Calculated properties

Ta3Nb5N8 (space group #156), under biaxial strain of -2.4% in the (0001) plane, other dimensions fixed; DFT (PBE); calculated E_gap: 0.0 eV
thortveitite-type In2Si2O7; PBE0@PBE; calculated lowest direct bandgap: 5.210 eV
alpha-WSi2, (100) in-plane biaxial strain of -1.5%; rSCAN; volume per atom: 13 Å³/atom; vs lab value: unstrained WSi2 (I4/mmm): volume = 13.48 Å³/atom (diffraction)
TaNbWC3 (space group #156); DFT (PBE); volume per atom: 11 Å³/atom
BaFe2As2O8 (space group #148); r2SCAN meta-GGA; total magnetic moment per atom: 0.6 μB per atom
NbMo (space group Cmmm), +1.5% shear strain between [010] and [100]; PET-OMAD-S (machine-learned potential); lowest ω_opt(Γ) (< 0 if imaginary): 176.2 cm⁻¹
cubic perovskite SrNbO3 (space group Pm-3m); DFT (PBEsol) (remark: without LO-TO splitting); highest phonon wavenumber at q = 0 (without LO–TO splitting): 619 cm⁻¹
KSr2AsBr2 (space group #187); PET-MAD-S 1.6 (machine-learned potential); E_f: -1.9 eV per atom
Sr2RuSnO6 (space group #87), P = 2.5 GPa; DFT (PBEsol); volume per atom: 12 Å³/atom
ideal β-cristobalite GeO2; r2SCANh; calculated lowest direct bandgap: 4.201 eV; vs lab value: GeO2 (rutile, P42/mnm): band gap = 4.68 eV
NiAs-type CrTe, (0001) in-plane biaxial strain of -2%; DFT (PBEsol); calculated E_gap: 0.0 eV; vs lab value: unstrained CrTe (B8_1 (NiAs type), P63/mmc): band gap = 0 eV (metallic, no gap)
Si2CN4 (space group #41), (001) in-plane biaxial strain of -1%; DFT (PBE); energy difference ΔE with respect to the unstrained lattice: 3.619 meV per atom; avg. in-plane stress (+ = tension): -3.995 GPa